DFT results

According to r2SCAN, ThRhIn (Pnma) has a net moment of 0.00 μB/atom. According to r2SCAN+rVV10, Rb2NaAgSe2 (P-6m2) has a net moment of 0.00 μB/atom. At the r2SCAN+rVV10 level, K2InAlS4 (I-4) shows a net moment of 0.00 μB/atom. According to r2SCAN+rVV10, Ca3Fe2O5Br2 (Imm2) has a largest atomic moment of 3.59 μB, a magnetisation of 0.00 T and a lead of parallel spins over the best other order of -356 meV per magnetic atom. At the r2SCAN level, MnPd2Zn (P4/mmm) shows a bulk modulus of 151 GPa. At the r2SCAN+rVV10 level, BaPtTe (P213) shows a net moment of 0.00 μB/atom. According to r2SCAN, Ba2LuTaO6 (P21/c) has a net moment of 0.00 μB/atom. At the PBE level, InTaF6 (P-31c) shows a density of 3.25 g/cm³, an energy above competing phases of 3 meV/atom and a cohesive energy of 5.12 eV/atom. At the r2SCAN level, TiBeBN (P-3m1) shows a bulk modulus of 249 GPa. According to r2SCAN, CaPtAl (Pnma) has a volume of 19.9 Å³/atom. Experiment gives it a volume of 19.82 Å³/atom (293 K, diffraction). According to r2SCAN+rVV10, K2TiS3 (C2/c) has an energy of formation of -1.60 eV/atom. At the r2SCAN level, Nb4O5 (Cmmm) shows a shear modulus of 115 GPa and a Young's modulus of 296 GPa. According to r2SCAN+U, Mg3VO4 (Cmmm) has a largest atomic moment of 2.20 μB, a magnetisation of 0.00 T and a lead of parallel spins over the best other order of -139 meV per magnetic atom. At the PBE level, BaMgSi (P4/nmm) shows an energy of formation of -0.41 eV/atom. According to r2SCAN, Ti6PdSb (Fm-3m) has a volume of 16.9 Å³/atom. At the r2SCAN level, K3SbO4 (Pmn21) shows a density of 2.87 g/cm³, an energy above competing phases of 31 meV/atom and a cohesive energy of 3.77 eV/atom.